{"formula": "ScCoSr₂PO₃", "sg": "P4/nmm", "xc": "DFT (r2SCAN)", "vibrational free energy at 50 K [meV atom⁻¹]": 50, "vibrational free energy at 100 K [meV atom⁻¹]": 48, "vibrational free energy at 200 K [meV atom⁻¹]": 35, "vibrational free energy at 298 K [meV atom⁻¹]": 13, "vibrational free energy at 600 K [meV atom⁻¹]": -93, "vibrational free energy at 1000 K [meV atom⁻¹]": -291}
{"formula": "SrAgSeF", "sg": "P4/nmm", "xc": "DFT (r2SCAN)", "per-axis rms displacement of Ag atoms from equilibrium at 0 K [Å]": 0.051, "per-axis rms displacement of Sr atoms from equilibrium at 0 K [Å]": 0.043, "per-axis rms displacement of Se atoms from equilibrium at 0 K [Å]": 0.044, "per-axis rms displacement of F atoms from equilibrium at 0 K [Å]": 0.063}
{"formula": "MgH₂Se₂O₆", "sg": "P2₁/c", "case": "at a temperature of 300 K", "xc": "DFT (r2SCAN)", "median mean free path Λ of thermal energy carriers [nm]": 24, "v_median of heat-carrying phonons [km/s]": 2.6, "median lifetime of the phonons responsible for heat conduction [ps]": 8.4}
{"formula": "Y₅Ge₃C", "sg": "P6₃/mcm", "xc": "DFT (r2SCAN)", "pressure derivative of the highest mode frequency [cm-1/GPa]": 6.1, "Grueneisen coefficient of the highest-lying vibrational mode": 0.88, "lowest mode gamma of vibrations at 50 cm-1 or higher": 0.41, "B_0 [GPa]": 81}
{"formula": "PdCaTeO₆", "sg": "P3̄1c", "case": "at a temperature of 600 K", "xc": "DFT (r2SCAN)", "κ_ph ∥ a [W/mK]": 8.2, "phonon thermal conductivity along b [W/mK]": 8.2, "κ_L,c [W/mK]": 2.5}
{"formula": "MnFeB₂O₆", "sg": "P1̄", "xc": "r2SCAN+U and HSE06", "ε(0)": 12.0}
{"formula": "Al₃Sc", "sg": "P6₃/mmc", "xc": "DFT (r2SCAN)", "energy below which phonons contribute half of the electrical resistivity at 77 K [meV]": 22}
{"formula": "antiperovskite AlEr₃C", "case": "p-type carriers", "xc": "r2SCAN + SOC", "remark": "The undoped crystal's own electrons and holes change the coefficient by 10 μV/K or more up to 10²⁰ per cm³ at 300 K, up to 10²¹ at 600 K and up to 10²¹ at 900 K, and the second set's often at heavier doping and lower temperature too. Those values, of which some even have their sign reversed, hang on the overlap, and on giving electrons and holes the same relaxation time. r2SCAN can close a real gap. In the DFT code and without spin-orbit coupling, HSE06 gives these bands no gap", "Seebeck coefficient S at T = 600 K and doping concentration 1e+18 cm⁻³ [uV/K]": -32, "Seebeck coefficient S at T = 600 K and doping concentration 1e+19 cm⁻³ [uV/K]": -31, "Seebeck coefficient S at T = 600 K and doping concentration 1e+20 cm⁻³ [uV/K]": -15, "Seebeck coefficient S at T = 600 K and doping concentration 1e+21 cm⁻³ [uV/K]": 78}
{"formula": "Ca₅N₂S₂", "sg": "C2/m", "case": "at a temperature of 300 K", "xc": "DFT (r2SCAN)", "κ_ph [W/mK]": 4.0, "κ_lat without phonon-isotope scattering [W/mK]": 4.0, "κ_L at 100 nm grain size [W/mK]": 2.9, "thermal diffusivity of the lattice [mm²/s]": 2.3, "isochoric heat capacity Cv [MJ/(m³ K)]": 1.78, "heat-capacity-weighted relative anharmonic linewidth (% of phonon frequency)": 3.2}
{"formula": "strontianite (SrCO₃)", "sg": "Pnma", "case": "mobile electrons", "xc": "r2SCAN + SOC", "peak relaxation-time-normalized power factor at room temperature [×10¹⁰ W/(m K² s)]": 4.0, "peak relaxation-time-normalized power factor at 600 K [×10¹⁰ W/(m K² s)]": 11, "peak relaxation-time-normalized power factor at 900 K [×10¹⁰ W/(m K² s)]": 18}
{"formula": "L21 GaVNi₂", "xc": "DFT (r2SCAN)", "vibrational free energy at 50 K [meV atom⁻¹]": 31, "vibrational free energy at 100 K [meV atom⁻¹]": 27, "vibrational free energy at 200 K [meV atom⁻¹]": 7, "vibrational free energy at 298 K [meV atom⁻¹]": -23, "vibrational free energy at 600 K [meV atom⁻¹]": -158, "vibrational free energy at 1000 K [meV atom⁻¹]": -396}
{"formula": "GaNi₂Hf₂Sb", "sg": "I4̄2d", "xc": "HSE06 + SOC", "intrinsic carrier density at room temperature [cm⁻³]": 1.1e+15, "intrinsic carrier density at 600 K [cm⁻³]": 6.2e+17, "intrinsic carrier density at 900 K [cm⁻³]": 7.4e+18}
{"formula": "AgMnSe₂O₈", "sg": "P1̄", "xc": "DFT (r2SCAN)", "remark": "has imaginary modes; without LO-TO splitting", "highest phonon wavenumber at q = 0 (without LO–TO splitting) [cm⁻¹]": 942}
{"formula": "PtZnTeO₆", "sg": "P3̄1c", "case": "p-type carriers", "xc": "r2SCAN + SOC", "Seebeck coefficient S at T = 600 K and doping concentration 1e+18 cm⁻³ [uV/K]": 829, "Seebeck coefficient S at T = 600 K and doping concentration 1e+19 cm⁻³ [uV/K]": 631, "Seebeck coefficient S at T = 600 K and doping concentration 1e+20 cm⁻³ [uV/K]": 432, "Seebeck coefficient S at T = 600 K and doping concentration 1e+21 cm⁻³ [uV/K]": 232}
{"formula": "CrLa₂O₂Se₂", "sg": "P1̄", "case": "at a temperature of 300 K", "xc": "DFT (r2SCAN)", "κ_ph ∥ a [W/mK]": 3.6, "phonon thermal conductivity along b [W/mK]": 4.2, "κ_L,c [W/mK]": 2.7}
{"formula": "ZrSe₂", "sg": "P6₃mc", "xc": "r2SCAN+rVV10", "mean vibrational wavenumber of the Zr sublattice [cm⁻¹]": 146, "mean vibrational wavenumber of the Se sublattice [cm⁻¹]": 148}
{"formula": "CaBe2Ge2-type Ni₂LaAs₂", "xc": "DFT (r2SCAN)", "plasma energy ħω_p [eV]": 3.7, "r.m.s. band velocity at the Fermi level [×10⁶ m/s]": 0.48, "sum of the spin-up and spin-down DOS at the Fermi energy [per eV per atom]": 0.38, "electron-phonon interaction constant λ_el-ph": 1.05, "transport e-ph coupling strength (λ_tr)": 0.91, "λ_tr-weighted median phonon energy [meV]": 5.8}
{"formula": "InSr₃P₃", "sg": "Pnma", "xc": "r2SCAN+rVV10", "mean atomic volume [Å³ per atom]": 27.4, "measured": "volume 27.47 Å³/atom (diffraction)"}
{"formula": "MgZnSi2As4", "sg": "I-4", "case": "electrons", "xc": "HSE06 + SOC", "Seebeck coefficient S at T = 900 K and doping concentration 1e+18 cm⁻³ [uV/K]": -625, "Seebeck coefficient S at T = 900 K and doping concentration 1e+19 cm⁻³ [uV/K]": -429, "Seebeck coefficient S at T = 900 K and doping concentration 1e+20 cm⁻³ [uV/K]": -253, "Seebeck coefficient S at T = 900 K and doping concentration 1e+21 cm⁻³ [uV/K]": -110}
{"formula": "PdNi₃Y₂Ge₄", "sg": "P4̄m2", "xc": "DFT (r2SCAN)", "electron-phonon interaction constant λ_el-ph": 0.44, "relative contribution of the three lowest phonon branches to λ [%]": 24, "T_c [K]": 0.48, "anisotropic superconducting transition temperature [K]": 0.61, "McMillan superconducting critical temperature [K]": 0.56, "critical temperature T_c estimated with the Allen–Dynes equation [K]": 0.57}
{"formula": "Li2BaSiO4", "sg": "P63cm", "case": "at 300 K", "xc": "DFT (r2SCAN)", "κ_ph [W/mK]": 1.2, "κ_lat without phonon-isotope scattering [W/mK]": 1.2, "κ_L at 100 nm grain size [W/mK]": 1.1, "thermal diffusivity of the lattice [mm²/s]": 0.51, "isochoric heat capacity Cv [MJ/(m³ K)]": 2.34, "heat-capacity-weighted relative anharmonic linewidth (% of phonon frequency)": 4.1}
{"formula": "BaYGaS4", "sg": "P21/m", "case": "electrons", "xc": "r2SCAN + SOC", "Seebeck coefficient S at room temperature and doping concentration 1e+18 cm⁻³ [uV/K]": -441, "Seebeck coefficient S at room temperature and doping concentration 1e+19 cm⁻³ [uV/K]": -248, "Seebeck coefficient S at room temperature and doping concentration 1e+20 cm⁻³ [uV/K]": -88, "Seebeck coefficient S at room temperature and doping concentration 1e+21 cm⁻³ [uV/K]": -19}
{"formula": "Ca3(BO3)2", "sg": "R-3c", "xc": "DFT (r2SCAN)", "vibrational free energy at 50 K [meV atom⁻¹]": 89, "vibrational free energy at 100 K [meV atom⁻¹]": 88, "vibrational free energy at 200 K [meV atom⁻¹]": 80, "vibrational free energy at 298 K [meV atom⁻¹]": 66, "vibrational free energy at 600 K [meV atom⁻¹]": -9, "vibrational free energy at 1000 K [meV atom⁻¹]": -161}
{"formula": "Ba₇Br₂Cl₁₂", "sg": "P6̄", "case": "at a temperature of 300 K", "xc": "r2SCAN+rVV10", "κ_ph ∥ a [W/mK]": 0.40, "phonon thermal conductivity along b [W/mK]": 0.40, "κ_L,c [W/mK]": 0.54}